First-principles data

Compound, Space group, Case, Functional, Remark, Result, experimental value
LiCa2Ge6, "Amm2, orthorhombic", -, DFT (r2SCAN), -, "spectral width of the hyperbolic region 0.92 eV; C* (CIE L*C*h) 6; L* colour parameter 84; redness (a*) 0.00; b* (yellowness/blueness) 6; minimum principal-axis plasma energy ħω_p,min 1.45 eV", -
ordered ZnI2.5Cl0.5, "C2/c, monoclinic", -, r2SCANh, without LO-TO splitting, highest phonon wavenumber at q = 0 (without LO–TO splitting) 275 1/cm, -
CuPS, P61, -, TASK, -, TASK-calculated energy separation between the lowest direct gap and the fundamental gap 0.19 eV, -
wurtzite gallium mononitride, -, -, evGW0, -, computed band gap 3.64 eV, "band gap 3.3 eV (0 K, direct)"
Tl2In2Ga2Te9, P-4, "temperature: 600, bands: hse06, carriers: electrons, doping: 19", strained cells' stresses (r2SCAN), -, longitudinal elastic stiffness given to AMSET 37 GPa, -
PbSi2Se2, "P-3m1, trigonal", (0001) facet, r2SCAN+rVV10, -, surface formation energy 0.30 J m⁻², -
Ge2SiAs, "R-3, rhombohedral", -, hybrid DFT (HSE06), -, computed direct band gap 1.31 eV, -
Ca2CuZn2P3, P63/mmc, -, DFT (r2SCAN), -, atomic volume 18.7 Å^3/atom, volume 19.04 Å³/atom (diffraction)
LiPt5Cu2Zn2H2, "P4/mmm, tetragonal", -, DFT (PBEsol), -, formation enthalpy -0.29 eV/atom, -
YSc2Al9, Cmmm, -, DFT (r2SCAN), -, crystallographic density D_x 3.29 g/cc; decomposition energy ΔE_d (compound minus competing phases) 18 meV atom⁻¹; cohesion energy 4.17 eV/atom; D(E_F) 0.29 per eV per atom, -
MnZrB2O6, R-3, temperature: 300, "Boltzmann equation in PET-OMat, on a structure that the potential relaxed and DFT didn't", -, "ratio of coherences' conductivity κ_C to total lattice thermal conductivity at 300 K (Boltzmann equation, machine-learned force field) 5.70 %; relative contribution of four-phonon processes to the scattering of heat-carrying modes at 300 K, from the Boltzmann transport equation with a machine-learned potential 5.5 %; phonon MFP at 50% of cumulative κ_L at 300 K from the Boltzmann transport equation with an MLIP 18.4 nm; 300 K lattice thermal conductivity (LTC) along a from the Peierls–Boltzmann equation using a machine-learned potential 5.64 W/(m K); lattice thermal conductivity along the b axis at 300 K from the Boltzmann transport equation with a machine-learning potential 5.64 W/(m K); lattice thermal conductivity along the c axis at 300 K (BTE, MLIP) 4.75 W/(m K)", -
CuSn2SbTe4, "R3m, rhombohedral", -, DFT (r2SCAN), -, magnetic moment 0.00 μ_B/atom, -
Sc3AsSe2, "Immm, orthorhombic", (105) facet, DFT (r2SCAN), -, work function 3.06 eV, -
KSc2GaO5, "P63/mmc, hexagonal", -, hybrid DFT (HSE06), -, computed band gap 5.24 eV, -
Pt7I8Br6, "Cmce, orthorhombic", temperature: 300, r2SCAN+rVV10, without scattering by electrons, "largest principal value of the r2SCAN BTE lattice thermal conductivity tensor at 300 K 0.60 W/(m K); average LTC at 300 K excluding isotope scattering, from r2SCAN Boltzmann transport calculations 0.46 W/(m K); lattice thermal conductivity along the a axis at 300 K from the Boltzmann transport equation with r2SCAN 0.60 W/(m K); phonon thermal conductivity along b at 300 K from r²SCAN Boltzmann transport calculations 0.32 W/(m K); κ_ph ∥ c (300 K, BTE, r2SCAN) 0.46 W/(m K)", -
Mg6Sn2NH, "Fm-3m, cubic", -, DFT (r2SCAN), -, formation enthalpy -0.37 eV/atom, -
bismuth sesquioxide (Bi2O3), "R-3c, rhombohedral", -, r2SCANh, -, formation enthalpy -1.19 eV/atom, Bi2O3 (P21/c): formation enthalpy -573.9 kJ/mol
CH, "P63/mmc, hexagonal", -, r2SCAN+rVV10, -, atomic volume 6.8 Å^3/atom, -
ordered ZrTe0.25S2.75, "Pm, monoclinic", carriers: holes, "HSE06 with spin-orbit coupling where it matters, at 300 K", -, "m*_DOS,h (HSE06) 1.69 m₀", -
Al2WN4, "R-3, rhombohedral", -, DFT (r2SCAN), -, atomic volume 13.0 Å^3/atom, -
ordered BaHf0.875Ti0.125O3, "Pm-3m, cubic", -, "r2SCAN, of the electrons alone, at long wavelengths", -, optical anisotropy Δn 0.000; index of refraction 2.122, -
CaSnTe2, "P4/mmm, tetragonal", -, r2SCAN+rVV10, -, min. optical phonon freq. -23 1/cm; maximum phonon frequency ω_max at Γ (with NAC) 182 1/cm, -
Tl2Hg3S4, "P-43m, cubic", -, DFT (r2SCAN), -, atomic volume 29.6 Å^3/atom, "Tl2Hg3S4 (C2/c): volume 25.07 Å³/atom (293 K, diffraction)"
YZr2N3, "P4/mmm, tetragonal", spin-orbit: if heavy, isotropic Eliashberg theory in r2SCAN, -, superconducting transition temperature from isotropic Eliashberg theory 11.1 K, -
Hf2ReB2, "P4/mbm, tetragonal", start: r²SCAN, G0W0@r2SCAN, -, τ_e at 2 eV (G₀W₀) 17.4 fs; λ_IMFP of electrons at an energy of 2 eV (G0W0) 6.9 nm; inelastic lifetime τ of 2 eV holes in the G0W0 approximation 7.7 fs; G0W0 hole inelastic mean free path at 2 eV 2.0 nm; λ_IMFP of electrons at an energy of 5 eV (G0W0) 1.5 nm, -
SrMgBiH, "P4/nmm, tetragonal", -, hybrid DFT (HSE06), -, magnetic moment 0.00 μ_B/atom, -
BaSb2, "P21/m, monoclinic", -, r2SCAN+rVV10, -, formation enthalpy -0.90 eV/atom, -
La2MgSiO6, "R-3, rhombohedral", (10-14) facet, DFT (r2SCAN), -, IP 6.21 eV, -
PaAu2Sn, "I4/mmm, tetragonal", -, DFT (r2SCAN), -, bulk modulus 112 GPa, -
PdAu4Be5, P4/mmm, -, isotropic Eliashberg theory in r2SCAN, -, superconducting transition temperature from isotropic Eliashberg theory 3.0 K, -
V2WRe, Fm-3m, -, DFT (r2SCAN), -, magnetic moment 0.00 μ_B/atom, -
CaCu2O4, "I41/a, tetragonal", -, "r2SCAN+U with independent particles and r2SCAN+U's gap, where absorption reaches 1 per μm", 0.35 eV above the gap, threshold energy hν for an absorption coefficient of 1 per micron 1.36 eV, -